formula; space group; system; functional; remark; result; experiment
LiCuIn4As2S4; Pmn2_1; -; PET-OMat-S (machine-learned potential); -; V/N 25 Å³ per atom; -
Cu2ZrSTe2; C2/m; -; MACE-MPA-0 (machine-learned potential); -; bulk modulus 37 GPa; -
LiBa2AlS4(100) surface; P2_1/m; t_film = 13.7 Å; vdW-DF3-opt2; doubtful: it includes the strain energy of another functional's geometry; specific surface energy 0.7 J m⁻²; -
Cd4Zn3Te7; Imm2; neutral Zn vacancy defect (v_Zn) (site 3 of 3), 28-atom simulation cell, with respect to the elemental phases; HSE06 hybrid DFT; doubtful: it includes the strain energy of another functional's geometry; defect formation enthalpy ΔHf 3.3 eV; -
SrH4N2; I41/amd; (110) surface, 5.8 Å film; mTASK; -; VBM depth below vacuum 4.1 eV; -
ordered InP0.5As0.5; P3m1; neutral In antisite on the As site (In_As), 36-atom simulation cell, with respect to the elemental phases; r2SCAN meta-GGA; -; defect formation enthalpy ΔHf 0.3 eV; -
Ga5Al3As2Sb6; Pm; neutral Al vacancy (next to 4 Sb), 32-atom cell, from the pure elements; r2SCAN meta-GGA; doubtful; defect formation enthalpy ΔHf 2.4 eV; -
MoAl5; P6_322; substitutional Nb impurity at the Al site (Nb_Al) (site 2 of 3), site fraction 1/40; r2SCAN meta-GGA; -; "unit cell dimension a 4.872 Å; lattice parameter c 8.891 Å; average of the 12 shortest interatomic distances from the doping site 2.791 Å; relative change in volume per atom 0.627 %"; -
Au7AgIn2Sn2; C2/m; -; SG4; -; density of states within about 0.4 eV of the Fermi energy 0.367 states/eV per atom; -
aluminium tetraoxycarbide(010) surface; Cmc2_1; t_film = 8.6 Å; WC; doubtful: it includes the strain energy of another functional's geometry; specific surface energy 2.5 J m⁻²; -
ordered Zr2Ge0.5Si0.5; P4/mcc; -; GGA-PBEsol; -; density of states within about 0.4 eV of the Fermi energy 0.594 states/eV per atom; -
BaFe2Se4; I4/m; -; r2SCAN meta-GGA; "not the ground state; doubtful"; "unit cell dimension a 7.890 Å; lattice parameter c 5.242 Å; density 5.749 g/cm^3; mean nearest-neighbour (NN) spacing 2.408 Å; mean separation ⟨d⟩ between barium and its 12 closest neighbors 3.573 Å"; a = 8.015, c = 5.494 Å (295 K, powder X-ray diffraction)
ZrTiMn4; -; (10-10) film, about 12 Å thick; HSE06 hybrid DFT; -; WF 3.6 eV; -
KHBr2(100) surface; I4/mcm; t_film = 14.5 Å; DFT-LDA; -; electron affinity 2.7 eV; -
BiGaSe3; P-1; neutral Ga vacancy, 30-atom cell; GGA-PBEsol; doubtful: the moment doesn't fit the electron count, so bands are partly filled on this k-mesh; "calculated widest DOS gap near the Fermi level EF 0.600 eV; calculated HOMO-LUMO gap 0.000 eV"; -
TaW2Mo4; Cm; -; GGA-PBEsol; -; Debye temperature (elastic) 405.1 K; -